Calculated properties

Compound, Symmetry, System, Functional, Volume [Å³ per atom], experimental value
ScAlN2, C2/m, -, CHGNet 0.3.0 (machine-learned potential), 10.1, -
MnFe, Pm-3m, +1.5% uniaxial strain along [111], DFT (PBEsol), 10.7, -
MgHg2ZnO4, Pmmm, at 3 GPa, DFT (PBE), 12.6, -
alpha-tin, Fd-3m, -, revTPSS, 35.1, volume 34.19 Å³/atom (diffraction)
CoNiGeSi, Pmc2_1, -, PET-MAD-S 1.6 (machine-learned potential), 12.4, -
ZnFeO2, P4/mmm, -, DFT (r2SCAN), 9.8, -
zinc oxide, F-43m, -, PBEsol+D3(BJ), 11.7, ZnO (P63mc): volume 11.80 Å³/atom (diffraction)
La2Ni4Zn3Ge3, P6/mmm, -2.4% biaxial strain in the (0001) plane, DFT (PBEsol), 15.6, -
RuMo2Si6, P-3m1, -, MACE-MPA-0 (machine-learned potential), 14.9, -
stannite copper zinc germanium sulfide, -, -, PET-OMat-S (machine-learned potential), 19.0, -
TaNbS5, I4mm, -, MACE-MPA-0 (machine-learned potential), 35.1, -
MgZn, Pm-3m, at 5 GPa, DFT (LDA), 15.2, -
CuHgZnO3, Cm, at 8 GPa, RPBE, 11.5, -
Pd3AgCuIn, P-6m2, at 2.5 GPa, DFT (PBEsol), 15.2, -
lithium metal, Im-3m, started as bcc, PET-MAD-S 1.6 (machine-learned potential), 21.4, "volume 21.61 Å³/atom (293 K, diffraction)"
LaRu2BiO6, R32, -, PET-OMat-S (machine-learned potential), 12.4, -